Formula, Symmetry, Case, Theory, Remark, Static dielectric constant, expt.
Ga3P2As, P3m1, at 4 GPa, GGA-PBEsol, -, 12.9, -
B6Sb, R-3m, -, GGA-PBE, -, 9.3, -
stishovite (SiO2), P4_2/mnm, at 4 GPa, GGA-PBEsol, -, 10.2, SiO2 (amorphous) at ambient pressure: static permittivity 3.9 (298 K)
antifluorite K2PtCl6, -, -, GGA-PBEsol, -, 8.4, -
BaCl2 (barium chloride), P-62m, -, PBE+D3(BJ), -, 11.8, BaCl2 (Pnma): static permittivity 9.81 (298 K)
Ga2PAs, P-4m2, +0.75% shear strain between [110] and [001], GGA-PBE, doubtful, 15.1, -
antifluorite Li2S, -, "+2% biaxial strain in the (001) plane, other dimensions held", AM05, -, 8.2, -
NaSbO2, P4mm, "+2% biaxial strain in the (110) plane, other dimensions held", GGA-PBEsol, doubtful, 21.0, -
Ca2NCl, R-3m, "-3% uniaxial strain along [0001], other dimensions held", GGA-PBEsol, -, 12.8, -
B3 BeSe, -, "-3.6% uniaxial strain along [111], other dimensions held", GGA-PBEsol, -, 7.6, -
AlInN2 (aluminum indium nitride), R-3m, +1.5% uniaxial strain along [0001], DFT-LDA, -, 28.8, -
SnSi7C8, P3m1, -, r²SCAN, -, 10.4, -
ZrPtGe (zirconium platinum germanide), F-43m, -, GGA-PBE, -, 21.4, -
HfTiO4 (hafnium titanium oxide), P2_1/m, -, r²SCAN, -, 10.2, "HfTiO4 (alloy, Pbcn): static permittivity 33 (293 K, dielectric measurement at 1 kHz)"
MgZn2Se3, P3m1, -, GGA-PBEsol, -, 9.3, -
sulvanite-type Cu3TaS4, -, -, GGA-PBEsol, -, 6.6, -